C6H9BrN2S2 (C2/c): theory against experiment

### Volume
| source | value | notes |
|---|---|---|
| rVV10 | 11.31 Å³/atom | calculated |
| MACE-MPA-0+D3(BJ) (machine-learned potential) | 11.71 Å³/atom | calculated |
| HSE06+D3 | 11.6 Å³/atom | calculated |
| r2SCAN+D3(BJ) | 11.27 Å³/atom | calculated |
| lab | 11.80 Å³/atom | 291 K, diffraction |